When IrNb3 (Pm-3n) is measured, the band gap is 0 eV (a metal, no gap). At the TPSS level, A15 IrNb3 shows a calculated VBM–CBM gap of 0.0 eV.